At the r2SCAN level, calcium titanium germanide (CaTiGe) in P4/nmm shows a mean atomic volume of 22.3 Å³ per atom.
At the r²SCAN+rVV10 level, W3TeS5 in P321 shows a mean atomic volume of 19.7 Å³ per atom.
According to r2SCAN, Zr25Ge6N8Te4 in C2/m has a mean atomic volume of 18.5 Å³ per atom.
At the HSE06+D3 level, AsBa₂F in Pbca shows a mean atomic volume of 29.1 Å³ per atom.
In experiments on ThB2O5 (C2/c), the volume is 12.59 Å³/atom (diffraction). At the HSE06 level, ThB2O5 in P21/c shows a mean atomic volume of 10.0 Å³ per atom.
At the HSE06 level, gold vanadium oxide (AuVO₄) in C2/c shows a mean atomic volume of 17.8 Å³ per atom.
According to HSE06, Ag₂₄As₇O₃₂P in R3 has a mean atomic volume of 14.8 Å³ per atom.
At the r2SCAN level, titanium vanadium carbide (TiV₂C₂) in R3̄m shows a mean atomic volume of 10.6 Å³ per atom.
At the r2SCAN level, intermetallic Nd₃Er₄Pt₃ in P6₃mc shows a mean atomic volume of 27.2 Å³ per atom.
According to r2SCAN, yttrium iridium silicide (Y₂Ir₆Si) in Fm3̄m has a mean atomic volume of 16.7 Å³ per atom.
At the r2SCAN level, yttrium zirconium nitride (YZr₂N₃) in I4/mmm shows a mean atomic volume of 12.8 Å³ per atom.
According to r2SCAN, Al₂Ca₄Sb₂Se₃ in C2/m has a mean atomic volume of 27.1 Å³ per atom.
According to r2SCAN, cesium barium vanadium oxide (CsBaVO₄) in Pnma has a mean atomic volume of 18.4 Å³ per atom.
According to r²SCAN+rVV10, Bi₃₀GeIn₃₂Te in Pmm2 has a mean atomic volume of 30.4 Å³ per atom.
According to r2SCAN, intermetallic NiPd₄ in I4/m has a mean atomic volume of 14.3 Å³ per atom.
According to r2SCAN, zirconium tantalum beryllium carbide (ZrTa₂Be₂C₄) in R3̄m has a mean atomic volume of 10.1 Å³ per atom.
According to r²SCAN+rVV10, Al₂AsLa₂Si₂ in R3̄m has a mean atomic volume of 23.8 Å³ per atom.
At the r2SCAN level, Ba₂MgO₆Po in Fm3̄m shows a mean atomic volume of 14.3 Å³ per atom.
According to r²SCAN+rVV10, Ta9S in P4/nmm has a mean atomic volume of 17.6 Å³ per atom.
As measured, InAlCl4 (Pnma) has a volume of 29.78 Å³/atom (298 K, diffraction). At the r2SCAN level, InAlCl4 in I41/a shows a mean atomic volume of 29.4 Å³ per atom.
According to HSE06, lithium strontium oxide (Li₂SrO₂) in P3̄m1 has a mean atomic volume of 11.9 Å³ per atom.
According to HSE06, lanthanum yttrium oxide (La₃Y₅O₁₂) in Pm has a mean atomic volume of 14.9 Å³ per atom.
At the r²SCAN+rVV10 level, potassium gallium tantalum telluride (KGaTa₄Te₄) in Immm shows a mean atomic volume of 26.9 Å³ per atom.
At the HSE06 level, manganese titanium oxide (Mn₆TiO₈) in Fm3̄m shows a mean atomic volume of 11.4 Å³ per atom.
According to r2SCAN, zirconium lead carbide (Zr₄Pb₃C₃) in R3̄m has a mean atomic volume of 19.4 Å³ per atom.
According to r2SCAN, CaGe38TcTe8Se32 in P1 has a mean atomic volume of 25.6 Å³ per atom.
According to r²SCAN+rVV10, As₂CdLi₄MgTe in P3m1 has a mean atomic volume of 20.8 Å³ per atom.
According to HSE06+D3, ordered Cs₁.₅Na₀.₅WS₄ in P3̄m1 has a mean atomic volume of 30.2 Å³ per atom.
According to r²SCAN+rVV10, AlGeTe in P3̄m1 has a mean atomic volume of 28.1 Å³ per atom.
At the r2SCAN level, barium iridium tantalum oxide (Ba₂IrTaO₆) in Fm3̄m shows a mean atomic volume of 13.4 Å³ per atom.
When BLaO3 (Pnma) is measured, the volume is 12.39 Å³/atom (296 K, diffraction). According to r2SCAN, BLaO₃ in P2₁/m has a mean atomic volume of 13.3 Å³ per atom.
According to r2SCAN, platinum tin antimonide (Pt₂SnSb) in P6̄m2 has a mean atomic volume of 20.5 Å³ per atom.